LaPbSn2 (#123) | DFT-PBEsol | D(E) averaged from about 0.2 eV below to about 0.2 eV above EF 0.649 states/eV per atom
Au3Cu3Sn2 (#187), ε_biax = +2% in the (0001) plane, all other strains zero | r2SCAN+SOC | D(E) averaged from about 0.2 eV below to about 0.2 eV above EF 0.269 states/eV per atom
Ta4W3 (#166) | DFT-r2SCAN | D(E) averaged from about 0.2 eV below to about 0.2 eV above EF 0.852 states/eV per atom
InGaNAs (P3m1), -0.5% biaxial strain in the (11-20) plane | DFT-r2SCAN | D(E) averaged from about 0.2 eV below to about 0.2 eV above EF 0.077 states/eV per atom | E(ε) − E(0) 0.562 meV atom⁻¹ | average of the two in-plane principal stresses (tension taken as positive) -0.923 GPa
Bi3Se4 (R-3m) | DFT (LDA) | D(E) averaged from about 0.2 eV below to about 0.2 eV above EF 0.410 states/eV per atom
ordered Hf0.25Ti0.75N (#221), in the HfCr3N4 lattice | DFT-r2SCAN | D(E) averaged from about 0.2 eV below to about 0.2 eV above EF 0.382 states/eV per atom
ordered Ta0.5Nb1.5Mo (#164) | DFT-PBE | D(E) averaged from about 0.2 eV below to about 0.2 eV above EF 0.838 states/eV per atom
ordered PbTe0.5S0.5 (#46) | DFT-PBEsol (remark: doubtful) | D(E) averaged from about 0.2 eV below to about 0.2 eV above EF 0.169 states/eV per atom
FeMg2O6Ta (#225) | DFT-PBEsol | D(E) averaged from about 0.2 eV below to about 0.2 eV above EF 0.331 states/eV per atom | spin polarisation near the Fermi level -97.11 % | max. atomic spin moment ms 0.907 Bohr magnetons
CN3V4 (#156) | LAK | D(E) averaged from about 0.2 eV below to about 0.2 eV above EF 0.651 states/eV per atom
WMo2Al (Ama2), +1.2% uniaxial strain along [001] | DFT (LDA) | D(E) averaged from about 0.2 eV below to about 0.2 eV above EF 0.445 states/eV per atom
PtCu (Pm-3m) | DFT (LDA) | D(E) averaged from about 0.2 eV below to about 0.2 eV above EF 1.042 states/eV per atom | ⟨vF⟩ 3.218 10⁵ m/s | relative energy E_rel (reference: P3m1 structure) 6.82 meV atom⁻¹
Hf2N4RuTi (#47) | DFT-PBEsol | D(E) averaged from about 0.2 eV below to about 0.2 eV above EF 0.480 states/eV per atom
ReMoO6 (P4/mmm), +2% uniaxial strain along [100] | rev-vdW-DF2 | D(E) averaged from about 0.2 eV below to about 0.2 eV above EF 0.158 states/eV per atom
Ag3In3SnSb (Pmm2), +1.2% uniaxial strain along [010] | DFT-PBEsol | D(E) averaged from about 0.2 eV below to about 0.2 eV above EF 0.374 states/eV per atom | uniaxial stress (tension positive) 0.846 GPa
Bi2Ni3Sn2 (#12), +1.5% equibiaxial strain in (001) | WC | D(E) averaged from about 0.2 eV below to about 0.2 eV above EF 0.497 states/eV per atom | E(ε) − E(0) 3.631 meV atom⁻¹ | average of the two in-plane principal stresses (tension taken as positive) 1.941 GPa
CuO2Sn (#99) | PBE+D3(BJ) | D(E) averaged from about 0.2 eV below to about 0.2 eV above EF 0.439 states/eV per atom | ⟨vF⟩ 3.261 10⁵ m/s | Voigt–Reuss–Hill shear modulus 16.30 GPa | VRH-averaged elastic modulus E 42.81 GPa | elastic constant C11 142.9 GPa | elastic constant C12 86.91 GPa
rock-salt ZrC (Fm-3m) | AM05 | D(E) averaged from about 0.2 eV below to about 0.2 eV above EF 0.154 states/eV per atom | ⟨vF⟩ 5.583 10⁵ m/s | Voigt–Reuss–Hill shear modulus 171.3 GPa | VRH-averaged elastic modulus E 413.9 GPa | elastic constant C11 500.6 GPa | elastic constant C12 104.4 GPa [lab value: shear modulus 170 GPa (single crystal), Young's modulus 400 GPa (298 K), C11 472 GPa (rock salt, single crystal), C12 98.7 GPa (single crystal, 298 K, carbon-deficient, ZrC0.89 to ZrC0.94)]
WMo3 (P2/m) | DFT (LDA) | D(E) averaged from about 0.2 eV below to about 0.2 eV above EF 0.571 states/eV per atom | ⟨vF⟩ 7.256 10⁵ m/s
B20 PtAl (P213), at 8 GPa | DFT-PBE (remark: doubtful) | D(E) averaged from about 0.2 eV below to about 0.2 eV above EF 0.157 states/eV per atom
FeP (P63/mmc) | DFT-PBEsol | D(E) averaged from about 0.2 eV below to about 0.2 eV above EF 0.862 states/eV per atom | ⟨vF⟩ 3.150 10⁵ m/s
Al3NiRu2 (#164) | DFT-PBEsol | D(E) averaged from about 0.2 eV below to about 0.2 eV above EF 0.242 states/eV per atom
Co4Fe5Ni (#123), +1% equibiaxial strain in (001) | DFT-PBEsol | D(E) averaged from about 0.2 eV below to about 0.2 eV above EF 0.928 states/eV per atom | spin polarisation near the Fermi level -70.43 % | max. atomic spin moment ms 2.725 Bohr magnetons | E(ε) − E(0) 1.349 meV atom⁻¹ | average of the two in-plane principal stresses (tension taken as positive) 2.222 GPa
C15 MgZn2, -1% equibiaxial strain in (001) | revPBE | D(E) averaged from about 0.2 eV below to about 0.2 eV above EF 0.232 states/eV per atom
IrSi (#221) | DFT-PBE | D(E) averaged from about 0.2 eV below to about 0.2 eV above EF 1.138 states/eV per atom | ⟨vF⟩ 3.420 10⁵ m/s
IrMo2 (#225), P = 3 GPa | DFT-PBEsol | D(E) averaged from about 0.2 eV below to about 0.2 eV above EF 0.956 states/eV per atom | ⟨vF⟩ 3.872 10⁵ m/s
WAsBr, sheet, +0.5% biaxial strain in its plane | DFT-PBEsol (remark: doubtful) | D(E) averaged from about 0.2 eV below to about 0.2 eV above EF 0.234 states/eV per atom
NiPd2PtSi4 (#6), uniaxial strain ε = +2% along [100] | DFT-PBE | D(E) averaged from about 0.2 eV below to about 0.2 eV above EF 0.287 states/eV per atom
SiSn (Fm-3m) | DFT-PBE | D(E) averaged from about 0.2 eV below to about 0.2 eV above EF 0.546 states/eV per atom | ⟨vF⟩ 12.64 10⁵ m/s | relative energy E_rel (reference: C222 structure) 34.02 meV atom⁻¹
Ba2CoMoO6 (#123) | DFT-PBEsol | D(E) averaged from about 0.2 eV below to about 0.2 eV above EF 0.376 states/eV per atom | spin polarisation near the Fermi level -61.90 % | max. atomic spin moment ms 2.371 Bohr magnetons [lab value: Ba2CoMoO6 (Fm-3m): ordered moment 2 μB (for Co, 4 K, neutron diffraction)]
SSeZr (#187) | r2SCAN+rVV10 (remark: doubtful) | D(E) averaged from about 0.2 eV below to about 0.2 eV above EF 0.136 states/eV per atom
Au3Cu (#221), ε_biax = +1.5% in the (001) plane, all other strains zero | PBEsol+D3(BJ) (remark: doubtful) | D(E) averaged from about 0.2 eV below to about 0.2 eV above EF 0.247 states/eV per atom